DFT results

trigonal GaNaO$_{2}$Ti$_{2}$ [P-3m1, trigonal] was studied in r²SCAN, where its energy of formation equals -1.91 eV per atom.
Within r²SCAN+rVV10, tetragonal zircon BiO$_{4}$V is found to have an energy of formation of -2.15 eV per atom.
Within r²SCAN, tetragonal Ca$_{2}$Ge$_{2}$In [P4/mbm, tetragonal] is found to have an energy of formation of -0.62 eV per atom.
Within r²SCAN+D4, CuHgAlCl6 [C2] is found to have an energy of formation of -1.20 eV per atom.
Within r²SCAN, orthorhombic Ge$_{4}$Hf$_{2}$Ni$_{3}$ [Cmce, orthorhombic] is found to have an energy of formation of -0.51 eV per atom.
Within r²SCAN, cubic Sc$_{4}$Sn$_{3}$ [I-43d, cubic] is found to have an energy of formation of -0.72 eV per atom.
La6IrIn2 [P-62m] was studied in r²SCAN, where its energy of formation equals -0.53 eV per atom.
monoclinic GaSe [C2/m, monoclinic] was studied in r²SCAN+rVV10, where its energy of formation equals -0.66 eV per atom. Experimentally, GaSe (P-6m2) has a formation enthalpy of -159 kJ/mol (298 K).
LaAuO2 [P63/mmc] was studied in r²SCAN, where its energy of formation equals -2.37 eV per atom.
orthorhombic ordered Ga$_{0.5}$Al$_{0.5}$ICl [Fmm2, orthorhombic] was studied in r²SCAN+D4, where its energy of formation equals -1.06 eV per atom.
Within HSE, tetragonal AuCl$_{5}$Cs$_{2}$Pd [P4/mmm, tetragonal] is found to have an energy of formation of -1.24 eV per atom.
Within r²SCAN+rVV10, rhombohedral Mn$_{3}$SnTe$_{4}$ [R-3m, rhombohedral] is found to have an energy of formation of -0.46 eV per atom.
Within r²SCAN, tetragonal AsMg$_{2}$MnN [P4/mmm, tetragonal] is found to have an energy of formation of -0.73 eV per atom.
Within r²SCAN, Li8Pb5 [I4/mmm] is found to have an energy of formation of -0.35 eV per atom.
orthorhombic Na$_{4}$O$_{12}$Si$_{5}$ [Ima2, orthorhombic] was studied in r²SCAN+rVV10, where its energy of formation equals -2.79 eV per atom.
tetragonal BrF$_{2}$IRa$_{2}$ [P4/nmm, tetragonal] was studied in r²SCAN, where its energy of formation equals -3.25 eV per atom.